Calculated properties

Within hybrid DFT (HSE06), trigonal ordered Cs1.5Na0.5Mo0.5W0.5O4 (space group #156) is found to have a volume of 21.2 Å³/atom.
orthorhombic Ir1 Pt3 (space group #47) was studied in DFT (LDA), where its volume equals 14.5 Å³/atom.
rhombohedral ordered ZnSn0.5Si0.5O3 (space group #146) was studied in r2SCAN+D3(BJ)-ATM, where its volume equals 9.7 Å³/atom.
Within HSE12, TiWZn4 (space group F-43m) is found to have a volume of 14.2 Å³/atom.
cubic Fe3 Mn1 (space group #221) was studied in PET-OMat-S (machine-learned potential), where its volume equals 11.1 Å³/atom.
Within vdW-DF2, chalcopyrite copper indium sulfide (space group #122) is found to have a volume of 23.8 Å³/atom. As measured, CuInS2 (I-42d) has a volume of 21.04 Å³/atom (diffraction).
Within rigid-ion Morse (force field), titanite-type CaSi2O5 (space group #15) is found to have a volume of 10.5 Å³/atom. As measured, CaSi2O5 (C2/c) has a volume of 10.00 Å³/atom (diffraction).
Within MACE-MPA-0 (machine-learned potential), trigonal AgAlSe2 (silver aluminum selenide) (space group #156) (ε_[1-100] = +1%, uniaxial) is found to have a volume of 22.1 Å³/atom. As measured, unstrained AgAlSe2 (I-42d) has a volume of 23.83 Å³/atom (diffraction).
Within hybrid DFT (HSE06), cubic Cu4 Mg1 Sc1 (space group #216) (ε_[111] = -1%, uniaxial) is found to have a volume of 14.8 Å³/atom.
tetragonal Cu1 Fe2 Mn1 Ni6 Pt2 (space group #107) was studied in DFT (PBEsol), where its volume equals 11.7 Å³/atom.
Within rVV10, IBrCl2 (space group P-1) is found to have a volume of 31.4 Å³/atom.
hexagonal F1 Te1 Y1 (space group #187) was studied in PET-MAD-S 1.6 (machine-learned potential), where its volume equals 21.1 Å³/atom.